Calculated properties

formula  symmetry  system  measured  method  remark  result
orthorhombic FeCo  Imma  initial space group C2/m  FeCo (Pm-3m): volume = 11.66 Å³/atom (diffraction)  MEAM (force field)  -  volume 11.6 Å³/atom
hexagonal ScInO3  P6_3/mmc  (0001)-plane biaxial strain: +1%  -  MACE-MPA-0 (machine-learned potential)  -  energy relative to the unstrained cell 2.474 meV/atom; mean in-plane stress, positive in tension 2.951 GPa
monoclinic BiMn2CuSe4  Cm  uniaxial [010] strain of -2%  -  PBEsol  doubtful: the gap is so narrow that the bands may be inverted  electron effective mass 0.76 m_e
wurtzite magnesium oxide  -  +3% biaxial strain in (11-20), no Poisson relaxation  -  MACE-MPA-0 (machine-learned potential)  -  lowest optical phonon at the zone centre (negative if imaginary) 167.0 cm⁻¹
cubic hafnium oxide  -  pressurized to 6 GPa  HfO2 (phase not stated) at ambient pressure: smallest direct gap = 5.9 eV  HSE06@PBE  -  computed smallest direct gap 5.662 eV
Ga3AlAs4  Amm2  -  -  PBE  -  lowest optical phonon at the zone centre (negative if imaginary) 58.42 cm⁻¹
cubic lanthanum platinum bismuthide  F-43m  constrained to the DyPtBi lattice  -  MACE-MPA-0 (machine-learned potential)  -  bulk modulus 136 GPa
Nb4SSe7  Pm  -  -  PBE  -  computed band gap 0.00 eV
trigonal Ga4Tl4S3Se5  P3m1  +2% biaxial strain in (0001), no Poisson relaxation  -  PBE+D3(BJ)  -  mean distance to the nearest neighbour 2.578 Å; shortest distance from Se to its first shell of neighbours 2.537 Å; longest distance from Se to its first shell of neighbours 2.696 Å
trigonal Ta2Si6CGe7  P3m1  -  -  PBEsol  -  density of states within about 0.4 eV of the Fermi level 0.595 states/eV per atom
Sr2MgWO6  P4/mcc  -  -  PBEsol  -  formation energy -2.77 eV/atom
tetragonal Hf4N3  I4/mmm  -  -  PBE  doubtful: it includes the strain energy of another functional's geometry  formation energy -1.51 eV/atom
orthorhombic TiSnBa2O6  Amm2  -  -  PBEsol  -  lattice constant a 8.055 Å; lattice constant b 5.774 Å; lattice constant c 5.795 Å; density 6.621 g/cm³; mean distance to the nearest neighbour 2.125 Å
monoclinic LuYSi2O7  C2  -  -  PBEsol  -  hole mass (harmonic mean over directions) 2.598 m_e
rhombohedral WSTe  R3m  -  -  PBE+D3(BJ)  -  formation energy -0.47 eV/atom
rock-salt SrS  Fm-3m  +3% uniaxial strain along [001]  unstrained SrS (Fm-3m): zone-centre TO phonon = 185 cm⁻¹  PBEsol+D3(BJ)  without LO-TO splitting  highest zone-center phonon 207 cm-1
Mg6CdZnO8  P2/m  +0.5% biaxial strain in the (010) plane  -  r2SCAN  -  lattice constant a 5.266 Å; lattice constant b 3.010 Å; lattice constant c 10.14 Å; density 4.735 g/cm³; mean distance to the nearest neighbour 2.111 Å; shortest distance from Cd to its first shell of neighbours 2.276 Å
tetragonal V3Mg2CsO10  P4/mmm  -  -  PBE+U  -  volume 12.8 Å³/atom
trigonal PbSi7C8  P3m1  -  -  PBE  -  density 4.535 g/cm³; mean distance to the nearest neighbour 1.911 Å; lattice constant a 3.174 Å; lattice constant c 20.97 Å; mean distance from the Pb site to its 4 nearest neighbours 2.173 Å
W2AuAl5  P4/mmm  -  -  EAM (force field)  without LO-TO splitting  highest zone-center phonon 269 cm-1
wurtzite GaAs  P63mc  -0.8% uniaxial strain along [1-100]  unstrained GaAs (zincblende, F-43m): band gap = 1.42 eV (298 K)  HSE06@PBE  -  computed smallest direct gap 1.100 eV
zinc-blende ZnSe  F-43m  (001)-plane biaxial strain: -1.5%  unstrained ZnSe (zinc blende, F-43m): highest zone-centre phonon = 205 cm⁻¹ (powder, 300 K, Raman scattering)  PBE  without LO-TO splitting  highest zone-center phonon 212 cm-1
rhombohedral magnesium hafnate  R-3  constrained to the MgTiO3 lattice  -  PBE  -  computed band gap 5.12 eV
rhombohedral Ag4AsF  R-3m  -  -  PBEsol  -  lattice constant a 4.753 Å; lattice constant c 15.29 Å; density 8.753 g/cm³; mean distance to the nearest neighbour 2.460 Å
monoclinic Sn2GeSiO8  Pm  (001)-plane biaxial strain: +1.5%  -  revTPSS  -  computed band gap 1.53 eV
SiGe3  P-6m2  -  -  LDA  -  lowest optical phonon at the zone centre (negative if imaginary) 53.38 cm⁻¹
rhombohedral Sn2Li2C3  R3m  pressurized to 6 GPa  -  PBEsol  -  computed band gap 0.00 eV
monoclinic KH2PO3S  Cm  (010)-plane biaxial strain: +1%  -  PBE0@PBE  -  computed band gap 6.72 eV
WSSe  -  sheet, +4% uniaxial strain along a shortest lattice vector, other dimensions held  -  Stillinger-Weber (force field)  -  energy relative to the unstrained cell 17.77 meV/atom; uniaxial stress, positive in tension 4.626 N/m
TiRh3  Pm-3m  -  -  RPBE  without LO-TO splitting  highest zone-center phonon 203 cm-1
tetragonal MnNiCo2  I4/mmm  constrained to the Co2NiAl lattice  -  PBEsol  -  density of states within about 0.2 eV of the Fermi level 1.913 states/eV per atom; mean Fermi velocity 1.820 10⁵ m/s; spin polarisation near the Fermi level 7.18 %; largest spin moment on one atom 2.008 μB
rhombohedral Mo2V2O11  R-3m  -  -  LDA  -  electron effective mass 0.59 m_e